Computed values

Task: estimate the PBE+D3(BJ) result for Cs2AuInBr6 [P4/mmm] (remark: doubtful: it includes the strain energy of another functional's geometry).
Answer: energy of formation -1.27 eV per atom

Task: estimate the PBE+U result for tetragonal Fe2NiF6 [P42/mnm].
Answer: largest spin moment on one atom 3.780 μB

Task: estimate the PET-OMat-S (machine-learned potential) result for tetragonal SnSi2Ge3 [I-4m2] (under biaxial strain of +1.5% in the (001) plane).
Answer: lowest optical phonon at the zone centre (negative if imaginary) 61.71 cm⁻¹

Q: What does TPSS give for tetragonal LiScZn2O4 [P4/mmm]?
A: The density of states within about 0.4 eV of the Fermi level is 0.051 states/eV per atom.

Task: estimate the WC result for AuMnC2O6 [R-3].
Answer: density of states within about 0.2 eV of the Fermi level 0.376 states/eV per atom, spin polarisation near the Fermi level 99.99 % and largest spin moment on one atom 3.416 μB

Q: What does PBE+D3(BJ) give for TaWSSe3 [P3m1]?
A: The density is 8.820 g/cm³, the mean distance to the nearest neighbour is 2.523 Å, the lattice constant a is 3.317 Å, the lattice constant c is 12.53 Å and the mean distance from the Ta site to its 6 nearest neighbours is 2.573 Å.

Q: What does PBEsol give for high quartz (SiO2) (under biaxial strain of +0.5% in the (0001) plane)?
A: The computed smallest direct gap is 5.761 eV.
When unstrained SiO2 (P42/mnm) is measured, the optical gap is 8.75 eV (single crystal, 290 K, optical absorption threshold).

Task: estimate the r2SCAN result for RuCo2NiSi8 [Cm] (at 8 GPa).
Answer: density of states within about 0.4 eV of the Fermi level 0.308 states/eV per atom

Q: What does PBE give for bcc Fe (uniaxial strain ε = +2.4% along [001])?
A: The density of states within about 0.2 eV of the Fermi level is 0.938 states/eV per atom, the mean Fermi velocity is 4.152 10⁵ m/s, the spin polarisation near the Fermi level is 45.83 % and the largest spin moment on one atom is 2.147 μB.
As measured, unstrained Fe (Im-3m) has an ordered moment of 2.2 μB (for Fe, polarized neutron diffraction).

Q: What does PBEsol give for tetragonal PtSn4 [P4/nbm] (at the lattice parameters of PtPb4)?
A: The mean distance to the nearest neighbour is 2.871 Å and the mean distance from the Sn site to its 13 nearest neighbours is 3.433 Å.

Q: What does HSE06+D3(BJ) give for Hg5Zn3S4Se4 [Cm]?
A: The computed smallest direct gap is 0.649 eV.

Q: What does HSE06@PBE give for tetragonal Sr2GaTaO6 [I4/m] (under uniaxial strain of -3% in the [001] direction, other dimensions fixed)?
A: The computed band gap is 6.10 eV.

Q: What does HSE06 give for fluorite CdF2 [Fm-3m] (at the lattice parameters of CaF2)?
A: The computed band gap is 4.69 eV.
Measurements on unstrained CdF2 (Fm-3m) find a band gap of 8.0 eV (approximate value).

Task: estimate the HSE06@PBE result for orthorhombic BaSrZr2O6 [Amm2].
Answer: computed band gap 5.14 eV

Task: estimate the PBEsol result for tetragonal Ge2HfSnO6 [I4mm] (at 6 GPa).
Answer: lattice constant a 5.596 Å, lattice constant c 8.172 Å, density 6.987 g/cm³, mean distance to the nearest neighbour 2.035 Å and mean distance from the Ge site to its 4 nearest neighbours 2.289 Å

Task: estimate the vdW-DF-C09 result for SnGe5Se6 [Pm] (+0.5% biaxial strain in the (001) plane).
Answer: computed band gap 0.23 eV